First-principles data

| Crystal | Space group | Case | Functional | Remark | Result | expt. |
|---|---|---|---|---|---|---|
| Sr2Cu2TiSe5 | C2/m, no. 12 | - | r2SCAN | - | cell length a 13.42 angstrom; length of lattice vector b 3.991 angstrom; cell length c 9.539 angstrom; crystal density 5.392 g/cm^3; average nearest-neighbour interatomic distance 2.549 angstrom; interaxial angle β in the conventional cell 116.1 degrees | - |
| SrSnS2 | R-3m, no. 166 | - | PBEsol | - | speed of sound (longitudinal, polycrystalline) 4.729 km/s; transverse elastic wave velocity in the polycrystal 2.652 km/s; elastic Debye temperature θD 298.3 K | - |
| PtCu3 | Pmm2, no. 25 | - | AM05 | - | average volume per atom 12.4 Å³/atom | - |
| C7H3IN4 | P21 | at 3 GPa | r2SCAN+D3(BJ) | - | cell length a 4.048 angstrom; length of lattice vector b 6.581 angstrom; cell length c 12.96 angstrom; crystal density 2.645 g/cm^3; average nearest-neighbour interatomic distance 1.259 angstrom; minimum first-shell distance around H 1.077 angstrom | C7H3IN4 (P21): a = 4.325, b = 6.907, c = 13.398 Å (100 K, X-ray diffraction, on the paper's own axes) |
| Co3Pt5 | Pmm2, no. 25 | - | HSE06 | doubtful: the cell isn't fully relaxed | average volume per atom 14.4 Å³/atom | - |
| Lu2Te3 (lutetium sesquitelluride) | R-3m, no. 166 | - | r2SCAN | - | theoretical bandgap 1.27 eV | - |
| TaNiGa2 | P4/mmm, no. 123 | - | PET-OMat-S (machine-learned potential) | - | isotropic shear modulus μ (Hill approximation) 68.22 GPa; Hill-averaged Young's modulus 178.1 GPa; C11 215.8 GPa; C12 115.3 GPa; C13 117.7 GPa; C33 239.5 GPa | - |
| LiVPtCd | F-43m, no. 216 | - | r2SCAN+rVV10 | - | average volume per atom 14.8 Å³/atom | - |
| Ti4MoCu3 | P4/mmm, no. 123 | - | LDA | doubtful: it includes the strain energy of another functional's geometry | ΔEf -0.05 eV per atom | - |
| MnCo4Pt | P2/m, no. 10 | +3% [100] uniaxial strain | PBEsol | - | mean density of states in a window of roughly ±0.2 eV centred on EF 0.962 states/eV per atom; spin polarization near EF -42.56 %; maximum site-projected spin moment 2.801 μ_B; σ_uniaxial (tensile > 0) 8.880 GPa | - |
| Sr4Li4AsPBi2 | P-6m2, no. 187 | - | r2SCAN | - | average volume per atom 26.2 Å³/atom | - |
| Hf3InO | Cmcm, no. 63 | ε_biax = +1.5% in the (001) plane | MACE-MPA-0 (machine-learned potential) | - | E_strained − E_unstrained 5.040 meV atom⁻¹; mean in-plane normal stress in the tension-positive convention 3.036 GPa | - |
| BaYCu2Ge2 | P-3m1, no. 164 | - | MS-B86bl | - | ΔEf -0.57 eV per atom | - |
| CsRbK2Sr4Bi4 | I4mm, no. 107 | - | WC | - | average volume per atom 46.3 Å³/atom | - |
| Pb2Cu2ZnO2S2 | I4/mmm, no. 139 | - | LDA+U | - | average volume per atom 14.6 Å³/atom | - |
| W3MoO12 | Pmmm | +0.8% biaxial strain in the (010) plane | PBEsol | doubtful | CBM effective mass 0.22 m0 | - |